Calculated properties

Hg2TeS (Fmmm, no. 69) by DFT (r2SCAN) => volume 26 Å³/atom
SnSiC2 (P-4m2), +2.4% biaxial strain in the (001) plane by MACE-MPA-0 (machine-learned potential) => volume 14 Å³/atom
Ta8CN7 (Pm, no. 6), +1.5% uniaxial strain along [100] by DFT (PBEsol) => volume 13 Å³/atom
BeF2 (Fm-3m, no. 225) by DFT (r2SCAN) => volume 8 Å³/atom; vs experimental value: BeF2 (P6222): volume 12.43 Å³/atom (diffraction)
KNO2 (Cm, no. 8) by revPBE+D3(BJ) => volume 20 Å³/atom; vs experimental value: volume 18.41 Å³/atom (diffraction)
MoRuNb (P3m1, no. 156) by revPBE => volume 16 Å³/atom
Ru2O3 (R-3c, no. 167) by PET-OMat-S (machine-learned potential) => volume 11 Å³/atom
Hg3S2Se (I-4m2, no. 119) by DFT (LDA) => volume 26 Å³/atom